Computed values

Q: What does OFR2 give for A-type Nd2O3?
A: The volume is 14.7 Å³ per atom.
Experimentally, Nd2O3 (P321) has a volume of 15.35 Å³/atom (diffraction).

Q: What does PET-OMat-S (machine-learned potential) give for ScCo2Al2 (space group I4/mmm)?
A: The elastic constant C44 is 24.16 GPa, the highest zone-centre vibration of the computed cell is 410.1 cm⁻¹, the Poisson's ratio (Hill average) is 0.365, the longitudinal speed of sound in a polycrystal is 5.779 km/s, the transverse speed of sound in a polycrystal is 2.667 km/s and the elastic Debye temperature is 359.5 K.

Q: What does MACE-MPA-0 (machine-learned potential) give for hexagonal TlCuO2 (space group P6_3/mmc)?
A: The volume is 16.0 Å³ per atom.

Q: What does GGA-PBEsol give for BaSr2Mg (space group P4mm)?
A: The density is 3.049 g/cm³, the mean distance to the nearest neighbour is 3.760 Å, the lattice constant a is 4.221 Å, the lattice constant c is 10.29 Å and the mean distance from Sr to its 13 nearest neighbours is 4.164 Å.

Task: estimate the GGA-PBEsol result for tetragonal LaRu2AsSi (space group I4mm).
Answer: reflectance at 589 nm 48.74 %, refractive index at 589 nm 3.552, extinction coefficient at 589 nm 2.646, refractive index at 193 nm 2.121 and extinction coefficient at 193 nm 2.110

Task: estimate the GGA-PBEsol result for cubic HfCo4Zn (space group F-43m).
Answer: density 10.90 g/cm³, mean distance to the nearest neighbour 2.472 Å, lattice constant a 6.637 Å and mean distance from Co to its 6 nearest neighbours 2.347 Å

Task: estimate the mBEEF result for rhombohedral Sc4Ir2CoNi (space group R-3m) (1 + 1 superlattice) (remark: doubtful: it includes the strain energy of another functional's geometry).
Answer: formation energy -0.75 eV per atom

Q: What does DFT-LDA give for LaZrCo2Ge2 (space group P-3m1)?
A: The density of states within about 0.4 eV of the Fermi level is 0.674 states/eV per atom.

Q: What does GGA-PBEsol give for AgAuSnO2 (space group C2/c)?
A: The hole mass (harmonic mean over directions) is 0.401 m_e.

Q: What does GGA-PBEsol give for hexagonal MnSe (space group P6_3/mmc) (remark: not the ground state)?
A: The volume is 17.3 Å³ per atom.
As measured, MnSe (P63mc) has a volume of 24.70 Å³/atom (diffraction).

Q: What does MACE-MPA-0 (machine-learned potential) give for tetragonal CdTiGa2 (space group P4/mmm)?
A: The formation energy is -0.23 eV per atom.

Q: What does r²SCAN give for cubic Ni3Sb (space group Pm-3m)?
A: The volume is 12.6 Å³ per atom.
In experiments on Ni3Sb (Pmmn), the volume is 13.02 Å³/atom (diffraction).

Q: What does r2SCAN+D3(BJ) give for trigonal ordered Ta0.5Nb0.5S2 (space group P-3m1) (4 + 4 superlattice)?
A: The density of states within about 0.4 eV of the Fermi level is 0.651 states/eV per atom.

Q: What does HSE give for tetragonal RbCuC2 (space group P4/mmm)?
A: The lattice constant a is 4.573 Å, the lattice constant c is 4.961 Å, the density is 2.769 g/cm³, the mean distance to the nearest neighbour is 1.909 Å and the mean distance from Rb to its 8 nearest neighbours is 3.293 Å.
Measurements on RbCuC2 (P4/mmm) find a = 4.461, c = 4.918 Å (diffraction).

Q: What does PET-OMat-S+D3(BJ) (machine-learned potential) give for LiTlBr2Cl2 (space group P21/m) (2 + 2 superlattice)?
A: The bulk modulus is 18 GPa.

Q: What does r2SCAN+D3(BJ) give for a freestanding sheet of SiP (two layers, parallel, P over Si)?
A: The ionization potential is 5.65 eV.

Task: estimate the r²SCAN result for rhombohedral ordered SnPbS0.5Se0.5Te (space group R3m) (2 + 2 superlattice).
Answer: density 6.962 g/cm³, mean distance to the nearest neighbour 3.027 Å, lattice constant a 4.399 Å, lattice constant c 43.47 Å, mean distance from Pb to its 6 nearest neighbours 3.154 Å and mean distance from Sn to its 6 nearest neighbours 3.096 Å

Q: What does vdW-DF2 give for tetragonal MnCo2Sn (space group P4/mmm)?
A: The formation energy is 0.12 eV per atom.
Measurements on MnCo2Sn (Fm-3m) find a formation enthalpy of -62.41 kJ/mol (powder, 298 K, high-temperature direct synthesis calorimetry).

Task: estimate the GGA-PBEsol result for trigonal ordered K0.5Na0.5CuTe0.5Se0.5 (space group P3m1) (1 + 1 superlattice).
Answer: shear modulus (Hill average) 21.10 GPa, Young's modulus (Hill average) 53.30 GPa, highest zone-centre vibration of the computed cell 227.0 cm⁻¹, Poisson's ratio (Hill average) 0.263, longitudinal speed of sound in a polycrystal 3.765 km/s and transverse speed of sound in a polycrystal 2.135 km/s

Task: estimate the mBEEF result for orthorhombic BaMg2Pt (space group Cmcm) (remark: doubtful: it includes the strain energy of another functional's geometry).
Answer: formation energy -0.63 eV per atom

Q: What does HSE give for cubic LiNbRuPb (space group F-43m)?
A: The lattice constant a is 6.350 Å, the density is 10.59 g/cm³, the mean distance to the nearest neighbour is 2.750 Å and the mean distance from Ru to its 8 nearest neighbours is 2.750 Å.

Q: What does PET-OMAD-S (machine-learned potential) give for trigonal ordered Hf2OsAl1.5In1.5 (space group P-3m1) (2 + 2 superlattice)?
A: The volume is 18.1 Å³ per atom.

Task: estimate the GGA-PBEsol result for KZrO3 (space group C2/m).
Answer: formation energy -2.57 eV per atom

Q: What does r2SCAN+rVV10 give for TiRhCu2Ni2 (space group Imm2) (1 + 1 superlattice)?
A: The formation energy is -0.23 eV per atom.

Q: What does PET-MAD-S 1.6 (machine-learned potential) give for orthorhombic HfBiSb (space group Pma2) (2 + 2 superlattice)?
A: The bulk modulus is 84 GPa.

Q: What does GGA-PBEsol give for rhombohedral ordered Ta1.5Nb1.5Pt (space group R32) (1 + 1 superlattice)?
A: The volume is 16.9 Å³ per atom.

Q: What does r2SCAN+D3(BJ) give for orthorhombic ordered Ru2Si0.5Ge0.5 (space group Pmc2_1) (1 + 1 superlattice)?
A: The formation energy is -0.27 eV per atom.

Q: What does r²SCAN give for CaAg2Ge2 (space group I4/mmm)?
A: The density of states within about 0.4 eV of the Fermi level is 0.294 states/eV per atom.

Task: estimate the HSE result for monoclinic LaZrCo2SiGe (space group P2/m) (1 + 1 superlattice) (remark: doubtful: it includes the strain energy of another functional's geometry).
Answer: formation energy -0.53 eV per atom

Q: What does GGA-PBEsol give for trigonal Cs2Al2BiAsH2 (space group P3m1) (1 + 1 superlattice)?
A: The bulk modulus is 29 GPa.

Q: What does GGA-PBEsol give for tetragonal MnCu2Ag2ZnAl2 (space group P4/mmm) (2 + 2 superlattice)?
A: The formation energy is -0.07 eV per atom.

Task: estimate the MEAM (force field) result for α-Cr.
Answer: volume 12.0 Å³ per atom
When Cr (Im-3m) is measured, the volume is 11.99 Å³/atom (diffraction).